First-principles data

r²SCAN run on LaYGa2O6 in P-3m1 finished: calculated E_gap = 3.02 eV
TPSS run on PtNi in R-3m (remark: doubtful: it includes the strain energy of another functional's geometry) finished: E_f = -0.04 eV/atom; vs experiment: PtNi (P4/mmm): formation enthalpy -19 kJ/mol (298 K, calorimetry)
r2SCAN+D3(BJ) run on anatase TiO2 in I41/amd finished: average volume per atom = 11.3 Å³ per atom; vs experiment: volume 11.17 Å³/atom (diffraction)
GGA-PBE run on LiScAs2O7 in C2 finished: average volume per atom = 13.0 Å³ per atom
GGA-PBE run on zeta′-Au₅Sn finished: E_f = -0.05 eV/atom; vs experiment: formation enthalpy -34.8 kJ/mol (ζ′, hcp)
GGA-PBE run on GdRuNiSi2 in I-4m2 finished: electronic density of states near the Fermi level (within about 0.2 eV) = 0.525 states/eV per atom, spin polarisation near the Fermi level = 1.16 %, maximum site-projected spin moment = 6.802 μB
GGA-PBEsol run on BaSrRu2O6 in Amm2, +0.5% uniaxial strain along [001] finished: electronic density of states near the Fermi level (within about 0.2 eV) = 0.648 states/eV per atom, elastic strain energy = 0.138 meV/atom, uniaxial normal stress (compression negative) = 0.838 GPa
revPBE run on D03 triiron silicide finished: electronic density of states near the Fermi level (within about 0.2 eV) = 0.797 states/eV per atom, average vF = 2.301 10⁵ m/s, spin polarisation near the Fermi level = 5.25 %, maximum site-projected spin moment = 2.478 μB; vs experiment: ordered moment 2.3 μB (D03, for Fe, B site, approximate, neutron diffraction)
GGA-PBEsol run on W2MoSi6 in C222 finished: a-axis length = 4.576 Å, lattice parameter b = 7.933 Å, unit cell dimension c = 6.594 Å, crystal density = 8.771 g/cm^3, ⟨dNN⟩ = 2.556 Å, min. Si–1NN distance = 2.550 Å
GGA-PBE run on ordered Hf₀.₅Ti₀.₅O₂ in P2₁/m, No. 11, same cell size and shape as HfZrO₄ finished: ⟨dNN⟩ = 1.962 Å, average Ti-site bond length (4 nearest neighbors) = 1.959 Å
SevenNet-l3i5 (machine-learned potential) run on Ga₂CO in P3m1, No. 156 finished: E_f = -0.49 eV/atom
GGA-PBEsol run on Y₂PCl₃ in P4/mmm, No. 123 finished: electronic density of states near the Fermi level (within about 0.2 eV) = 0.256 states/eV per atom
PBE+D3(BJ) run on HfCl₄ (hafnium tetrachloride) in P2/c, No. 13 (remark: without LO-TO splitting) finished: maximum zone-center phonon frequency (no LO-TO splitting) = 385 1/cm
GGA-PBEsol run on GeSi9 in R3m finished: effective mass of electrons = 0.26 m₀
rev-vdW-DF2 run on HfSi₃C₃Sn in P3m1, No. 156 (remark: doubtful) finished: electronic density of states near the Fermi level (within about 0.4 eV) = 0.285 states/eV per atom
GGA-PBE run on MgZnSn₂O₆ in R3, No. 146, (112̄0) biaxial strain, ε = +1% (remark: doubtful) finished: reciprocal of the direction-averaged inverse hole effective mass = 2.217 m₀